Formula & Space group & System & Method & Remark & Result & experiment \\
\hline
GaAlBi2 & Pmm2 & +1.5% biaxial strain in the (001) plane & DFT (PBEsol) & - & cell volume per atom 32.3 Å3/atom & - \\
MnS2 & P-3m1 & +2.4% biaxial strain in the (0001) plane & DFT-LDA & - & total magnetic moment per atom 0.83 Bohr magnetons per atom & - \\
Na2BeSnP2 & P3m1 & - & DFT (r2SCAN) & - & calculated lowest direct band-gap energy E$_{dir}$ 1.989 eV & - \\
Al$_{2}$GaMg & No. 119 & - & DFT (PBEsol) & - & cell volume per atom 17.4 Å3/atom & - \\
beta-tin selenide & - & under uniaxial strain of -1% in the [001] direction & r2SCAN+rVV10 & doubtful: the gap is so narrow that the bands may be inverted & conduction-band effective mass 0.19 mₑ & - \\
BiTi & No. 198 & constrained to the ZrBi lattice & DFT (r2SCAN) & - & N(E) within ~0.2 eV of E$_{F}$ 0.727 states/eV per atom; G$_{Hill}$ 17.25 GPa; VRH-averaged elastic modulus E 46.31 GPa; C$_{11}$ 87.28 GPa; C$_{12}$ 29.66 GPa; C$_{44}$ 12.08 GPa & - \\
BiFeGa$_{2}$O$_{6}$ & No. 146 & constrained to the BiIn$_{2}$FeO$_{6}$ lattice & GW (G0W0 from HSE06) & - & calculated E$_{g}$ 3.30 eV & - \\
Ni$_{2}$Si$_{3}$ & No. 116 & - & DFT (r2SCAN) & - & cell volume per atom 12.5 Å3/atom & - \\
GdPd2P2 & I4/mmm & on the lattice of GdNi2P2 & hybrid DFT (HSE06) & - & total magnetic moment per atom 1.40 Bohr magnetons per atom & - \\
C$_{4}$H$_{6}$Cl$_{10}$Ge$_{4}$ & No. 2 & - & DFT-LDA & - & conduction-band effective mass 1.89 mₑ & - \\
K2CuC2O6 & Fdd2 & - & hybrid DFT (HSE06) & - & cell volume per atom 14.5 Å3/atom & volume 14.11 Å³/atom (diffraction) \\
Ba5SnS6 & C2/m & -3% biaxial strain in the (100) plane & PET-OMat-S (machine-learned potential) & - & cell volume per atom 31.2 Å3/atom & - \\
MnNi$_{2}$Zn & No. 166 & constrained to the MnIr$_{2}$Zn lattice & SOGGA11 & - & N(E) within ~0.4 eV of E$_{F}$ 0.761 states/eV per atom; largest local magnetic moment (spin contribution) 3.558 μB & - \\
CdClSbSe$_{2}$ & No. 12 & - & r2SCAN+D3(BJ)-ATM & - & calculated lowest direct band-gap energy E$_{dir}$ 1.488 eV & - \\
Co$_{3}$FeTi$_{4}$ & No. 139 & ordered, space group I4/mmm, 42% unlike pairs & EAM (force field) & - & cell volume per atom 14.1 Å3/atom & - \\
C10H6Br2AgI4N2 & P-1 & - & rVV10 & doubtful: a missing or small moment may come from starting with too little spin, or none & formation energy per atom -0.07 eV per atom & - \\
I$_{3}$InK & No. 146 & - & PET-MAD-S 1.6+D3(BJ) (machine-learned potential) & - & lowest ω$_{opt}$(Γ) (< 0 if imaginary) 27.50 cm^-1 & - \\
Au$_{3}$C$_{6}$KN$_{6}$Ni & No. 149 & - & DFT (PBEsol) & - & largest local magnetic moment (spin contribution) 1.572 μB & - \\
C$_{2}$H$_{2}$N$_{2}$Se & No. 62 & - & r2SCAN+D3(BJ) & - & density 2.083 g/cc; average nearest-neighbor distance ⟨d$_{NN}$⟩ 1.213 Å; length of lattice vector a 10.05 Å; b lattice parameter 6.470 Å; length of lattice vector c 6.524 Å; avg. 1NN shell distance (Se site) 1.810 Å & - \\
cubic antiperovskite Ba$_{3}$OSn & - & - & BLYP & - & cell volume per atom 34.8 Å3/atom & volume 32.34 Å³/atom (diffraction) \\
AgCl$_{6}$Cu & No. 148 & at 1.5 GPa & SCAN+rVV10 & - & N(E) within ~0.2 eV of E$_{F}$ 0.770 states/eV per atom & - \\
Co$_{2}$La$_{3}$O$_{7}$ & No. 139 & - & hybrid DFT (HSE06) & doubtful: it includes the strain energy of another functional's geometry & formation energy per atom -2.67 eV per atom & - \\
GePb$_{3}$S$_{2}$SeTe & No. 107 & - & PET-MAD-S 1.6 (machine-learned potential) & - & lowest ω$_{opt}$(Γ) (< 0 if imaginary) -158.1 cm^-1 & - \\
FeNi$_{2}$Pt$_{3}$ & No. 1 & chemically ordered, Cm & DFT (PBEsol) & - & total magnetic moment per atom 0.89 Bohr magnetons per atom & - \\